formula & symmetry & case & functional & remark & result & expt. \\
\hline
rhombohedral lanthanum aluminum oxide & No. 167 & Sc-for-Al substitution, 1/8 substitution & SCAN & - & computed widest gap near the Fermi level 4.798 eV; computed gap between filled and empty levels 4.798 eV & undoped LaAlO3 (perovskite, R-3c): band gap = 5.6 eV \\
Ge₂BiSb₃Te₈ & No. 6 & neutral Cu interstitial, 28-site supercell & DFT (PBEsol) & - & largest shift of a host atom 0.376 Å & - \\
calcium difluoride (CaF₂) & No. 225 & neutral F vacancy, 24-site supercell & HSE06@PBE & - & computed widest gap near the Fermi level 6.818 eV; computed gap between filled and empty levels 1.423 eV; net spin moment of the cell 1 μB; largest spin moment on one atom 0.028 μB & undoped CaF2 (Fm-3m): band gap = 12.0 eV (298 K) \\
Sc₅N₄P(0 0 1) surface & No. 87 & 7.1 Å slab & DFT-LDA & - & density of states within about 0.2 eV of the Fermi level 0.025 states/eV per atom & - \\
CuPt-ordered AlGaAs2 & R3m & - & HSE06@PBE & - & computed band gap 1.56 eV & - \\
Co₂Pd₂Ag₅Sn₃ & No. 156 & - & MACE-MPA-0 (machine-learned potential) & - & bulk modulus 91 GPa & - \\
Pd₂PtSeS₅ & - & nanosheet & HSE06 hybrid DFT & - & computed band gap 1.98 eV & - \\
PtNiSi2 & Pm & - & r2SCAN meta-GGA & - & lattice constant a 4.834 Å; lattice constant b 3.321 Å; lattice constant c 9.739 Å; β of the conventional cell 90.32 ° & - \\
L11 NiCu & No. 166 & - & DFT (PBEsol) & - & density of states within about 0.2 eV of the Fermi level 0.858 states/eV per atom; mean Fermi velocity 3.489 10⁵ m/s & - \\
SnGe₂SeTe₂(0 1 0) surface & No. 8 & 6.3 Å slab & MACE-MPA-0 (machine-learned potential) & - & surface energy 0.31 J/m² & - \\
rutile hafnium dioxide(1 0 0) surface & - & 12.1 Å slab & DFT (PBE) & - & computed band gap 4.00 eV & HfO2 (phase not stated): band gap = 6.0 eV (gate oxide) \\
GaAlO₃ & No. 155 & - & DFT-LDA & - & density 5.387 g/cm³; mean distance to the nearest neighbour 1.883 Å; lattice constant a 4.854 Å; lattice constant c 13.12 Å; mean distance from Ga to its 6 nearest neighbours 1.981 Å & - \\
ordered ZnS₀.₅Te₀.₅ & No. 160 & neutral Zn vacancy (next to 3 S and 1 Te), relative to the pure elements, supercell of 28 atoms & PBE+D3 & doubtful: it includes the strain energy of another functional's geometry & defect formation energy 2.07 eV & - \\
Mo₃ReS₄Se₄ & No. 6 & Br-for-S substitution (site 2 of 4), Br doping level: 25% & PBE+D3(BJ) & - & density of states within about 0.4 eV of the Fermi level 0.205 states/eV per atom & - \\
Hf₂ZrTi₂N₅ & No. 12 & - & PET-OMAD-S (machine-learned potential) & - & energy of formation -1.93 eV per atom & - \\
PbSbS₂Br & No. 12 & As-for-S substitution (4-fold site), 1/12 substitution & r²SCAN+rVV10 & doubtful & substitution energy 1.65 eV & - \\
GaAl₅N₆ & No. 8 & C-for-N substitution (site 1 of 6), C doping level: 16.7% & DFT (PBE) & - & lattice constant a 11.67 Å; lattice constant b 3.111 Å; lattice constant c 7.597 Å; mean distance from the doped site to its 4 nearest neighbours 1.992 Å; change in volume per atom 2.961 % & - \\
PdIrGe & No. 6 & - & DFT (PBEsol) & - & mean distance from Ir to its 4 nearest neighbours 2.507 Å & - \\
SnSb₂S₂Te₂(101̄1) surface & No. 166 & 3.5 Å slab & r2SCAN meta-GGA & doubtful: the gap is so narrow that the bands may be crossed or inverted & computed smallest direct gap 0.305 eV & - \\
ordered W₀.₅Mo₀.₅Te₂ & No. 8 & nanosheet, 1-layer & revTPSS & - & ionization potential 4.86 eV & - \\
MoSSe & No. 187 & - & PBE0@PBE & - & computed widest gap near the Fermi level 1.849 eV; computed gap between filled and empty levels 1.849 eV & MoSSe (P3m1): optical gap = 1.68 eV (film, 1 layer, photoluminescence) \\
BeZn2S2Te & Imm2 & (010) surface, 5.9 Å film & HSE06@PBE & - & electron affinity 3.64 eV & - \\
Pt2Al3 & P-3m1 & (10-10) surface, 11.0 Å film & DFT (PBE) & doubtful: the k-mesh, or the interpolation on it, may be too coarse & density of states within about 0.2 eV of the Fermi level 0.294 states/eV per atom & - \\
ordered SnS₁.₇₅Se₀.₂₅ & No. 160 & neutral S self-interstitial, relative to the pure elements, supercell of 24 atoms & PET-MAD-S 1.6 (machine-learned potential) & - & defect formation energy 1.51 eV & - \\